Calculated properties

Compound; Space group; System; Theory; Remark; Result; lab value
SrCu₂O₂; I4₁/amd, no. 141; -; PBE; -; "lattice parameter a 5.552 Å; unit cell dimension c 9.862 Å; calculated density 5.391 g/cm^3; avg. NN distance rNN 1.979 Å; shortest bond length from Cu to its first coordination sphere 1.857 Å; longest Cu–neighbour distance in the first coordination sphere 1.857 Å"; a = 5.48, c = 9.82 Å, density = 5.51 g/cm³ (single crystal, direct density measurement)
Al₂Cd; I4/mmm, no. 139; -; PET-OMAD-S (machine-learned potential); -; atomic volume 18.1 A^3/atom; -
Ca₃Hf₃Cd₂C₂; P4̄m2, no. 115; -; PET-MAD-S 1.6 (machine-learned potential); -; wavenumber of the lowest-lying optical phonon at the Brillouin zone centre (negative if imaginary) -75.90 cm^-1; -
GeSi₅; P3m1, no. 156; -; PET-OMat-S (machine-learned potential); -; bulk modulus K 83 GPa; -
CoCu₂Al; R3m, no. 160; -; MACE-MPA-0 (machine-learned potential); without LO-TO splitting; highest phonon wavenumber at q = 0 (without LO–TO splitting) 289 cm^-1; -
In₆SbAs₂P₃; P31m, no. 157; under biaxial strain of -1% in the (0001) plane; GFN1-xTB (tight binding); -; atomic volume 27.8 A^3/atom; -
KBiHf₂O₆; Amm2, no. 38; -; HSEsol; -; calculated smallest valence-to-conduction band gap at the same k-point 5.194 eV; -
MoCrSi₂S₂; P2/m, no. 10; -; PBEsol; not the ground state; "mean density of states in a window of roughly ±0.2 eV centred on EF 0.667 states/eV per atom; spin polarisation of the electronic states near the Fermi level 19.52 %; maximum site-projected spin moment 0.893 μB"; -